First-principles data

[PBEsol] SnAg2BeSe4 (I-4): energy of formation = -0.34 eV per atom
[PET-OMat-S (machine-learned potential)] Ga4In2AuAgLa2 (C2), -0.8% (001) biaxial strain (remark: without LO-TO splitting): top optical phonon = 223 cm⁻¹
[PET-OMat-S (machine-learned potential)] PbZnCu2S2Se2 (Fmm2): volume = 22.8 Å³ per atom
[PBEsol] ZrCoCuZn (F-43m): lowest optical phonon at the zone centre (negative if imaginary) = 127.9 cm⁻¹
[TM] SnPbAg2Cl6 (R3) (remark: doubtful: it relaxed to a cell whose proportions differ from the given one's by over 8%): hole mass (harmonic mean over directions) = 1.962 m_e
[r²SCAN-L] TiSi3C4 (Pmm2): volume = 11.0 Å³ per atom
[PBEsol] AlZn3 (C2/m), -2% (010) biaxial strain: density of states within about 0.2 eV of the Fermi level = 0.276 states/eV per atom, mean Fermi velocity = 13.48 10⁵ m/s
[LDA] SnCu3 (P63/mmc), +3% (11-20) biaxial strain: volume = 13.9 Å³ per atom [experiment: unstrained SnCu3 (Cmcm): volume 14.28 Å³/atom (293 K, diffraction)]
[HSE06] TiCu2Al (P63/mmc) (remark: doubtful: it includes the strain energy of another functional's geometry): energy of formation = -0.23 eV per atom
[r2SCAN] NaGeP (R3m): mean lattice thermal conductivity at 300 K = 7.977 W/(m K), lattice thermal conductivity across the c axis at 300 K = 10.68 W/(m K), lattice thermal conductivity along the c axis at 300 K = 2.566 W/(m K), mean lattice thermal conductivity at 300 K with a single isotope of each element = 8.675 W/(m K)
[r2SCAN] LiNbO3-type TiZnO3 (R3c), -4.5% [0001] uniaxial strain: theoretical smallest direct gap = 3.349 eV [experiment: unstrained TiZnO3 (R-3): band gap 3.06 eV]
[r2SCAN] Ag2B (Pnnm), in the unit cell of Pt2B: density of states within about 0.2 eV of the Fermi level = 0.453 states/eV per atom, Drude plasma energy (mean over directions) = 7.230 eV, resistivity times mean free path, ρλ (mean over directions) = 7.715 10⁻¹⁶ Ω m²
[PBEsol] BaW2O6 (C2/m): shear modulus (Hill average) = 42.18 GPa, Young's modulus (Hill average) = 111.5 GPa, Poisson's ratio (Hill average) = 0.322, longitudinal speed of sound in a polycrystal = 4.645 km/s, transverse speed of sound in a polycrystal = 2.381 km/s
[r2SCAN] CdHg4Se4Te (Imm2), in the unit cell of Hg4ZnSe4Te (remark: without LO-TO splitting): top optical phonon = 186 cm⁻¹
[SevenNet-l3i5 (machine-learned potential)] BaSrAu (P2/m): volume = 50.7 Å³ per atom
[WC] Cs2SeI4 (I4/mmm), -1.2% (001) biaxial strain: energy relative to the unstrained cell = 0.680 meV/atom, mean in-plane stress, positive in tension = -0.156 GPa